We ran HSE06 on HfVF8 in C2/c and found that its calculated VBM–CBM gap is 4.00 eV.
When YCdSbTe in P3m1 is calculated with HSE06, the cell volume per atom is 32.5 Å³ per atom.
We ran r2SCAN on Lu2ReB6 in Pmma and found that its crystal density is 10.78 g/cm³, its signed distance to the hull of all other phases (positive above) is 42 meV per atom, its E$_{coh}$ per atom is 6.63 eV/atom and its total density of states (TDOS) at E$_F$ is 0.21 per eV per atom.
When xenotime-type europium phosphate is calculated with r2SCAN (remark: the magnetic order is undecided), the maximum magnetic moment on an individual atom is 5.97 μB, the net magnetization is 0.92 T and the energy of the lowest non-ferromagnetic order relative to the ferromagnetic state is 1 meV per magnetic atom.
When CsGeF$_5$ in P6$_3$/m is calculated with PBE, the E$_{form}$ is -2.63 eV/atom.
When TiNbCSe in Pnma is calculated with PBE, the shear modulus μ is 107 GPa and the tensile modulus is 267 GPa.
We ran PBE0 on BeCO3 in Ama2 and found that its net spin moment is 0.00 μ_B/atom.
When rubidium hexafluorohafnate in P$\bar{3}$m1 is calculated with HSE06, the calculated minimum direct band gap is 9.54 eV.
We ran r2SCAN on Gd$_3$CoGa$_5$ in P$\bar{6}$2m and found that its tensile modulus is 137 GPa.
We ran r2SCAN on LuMnCo$_4$ in F$\bar{4}$3m and found that its E$_{form}$ is -0.19 eV/atom.
We ran r2SCAN on DyTmCO in R3m and found that its crystal density is 10.09 g/cm³ and its total density of states (TDOS) at E$_F$ is 0.027 per eV per atom.
As measured, NaOsO3 (Pnma) has an ordered moment of 1 μB (for Os, by neutrons and x-rays). When NaOsO$_3$ in R$\bar{3}$ is calculated with r2SCAN+rVV10, the maximum magnetic moment on an individual atom is 1.18 μB and the net magnetization is 0.00 T.
We ran r2SCAN on Na$_2$PtH$_6$ in Fm$\bar{3}$m and found that its crystal density is 4.28 g/cm³, its signed distance to the hull of all other phases (positive above) is -87 meV per atom and its E$_{coh}$ per atom is 2.86 eV/atom.
When LiScZr2Se6 in P-31m is calculated with r2SCAN with spin-orbit coupling, the electronic band gap E$_g$ at the r²SCAN+SOC level is 0.69 eV.
We ran r2SCAN+rVV10 on RbTlCl$_3$ in Fm$\bar{3}$m and found that its crystal density is 3.95 g/cm³, its signed distance to the hull of all other phases (positive above) is 56 meV per atom and its E$_{coh}$ per atom is 2.96 eV/atom.
We ran r2SCAN on Y$_3$Pt$_2$Ga$_9$ in Immm and found that its E$_{form}$ is -0.76 eV/atom.